Calculated properties

InPO₄ (#82) | DFT-PBEsol | volume: 17 Å³/atom [measured: InPO4 (Cmcm): volume 11.75 Å³/atom (diffraction)]
AuCuCoSn (#156) | vdW-DF3-opt1 | volume: 17 Å³/atom
NbWSSe₃ (#156) | r2SCAN+rVV10 | volume: 21 Å³/atom
TaP2 (P6/mmm) | DFT-PBEsol | volume: 14 Å³/atom
Nb₅Cu (#65) | DFT (LDA) | volume: 16 Å³/atom
SiGe (#187), P = 6 GPa | DFT-r2SCAN | volume: 20 Å³/atom
K₄SiGeP₄ (#23), [001] axis strained uniaxially by -2% | DFT-PBEsol | volume: 27 Å³/atom
Sr2CdSe3 (Immm) | MACE-MPA-0 (machine-learned potential) | volume: 29 Å³/atom
InGa₄PSb₄ (#82) | PET-MAD-S 1.6 (machine-learned potential) | volume: 28 Å³/atom
Pt₇Ni (#225) | MEAM (force field) | volume: 15 Å³/atom
RhSi₂ (#225) | DFT (LDA) | volume: 15 Å³/atom
W₂Mo₂Se₅Te₃ (#156) | rVV10 | volume: 23 Å³/atom
L12 Ni₃Sn | PET-MAD-S 1.6 (machine-learned potential) | volume: 13 Å³/atom [measured: volume 13.03 Å³/atom (diffraction)]
Pb₃S₂BrCl (#8) | mBEEF | volume: 33 Å³/atom
Ba₃PtO₄ (#139) | DFT-r2SCAN | volume: 18 Å³/atom
RuRh₂ (#164) | PET-OMat-S (machine-learned potential) | volume: 14 Å³/atom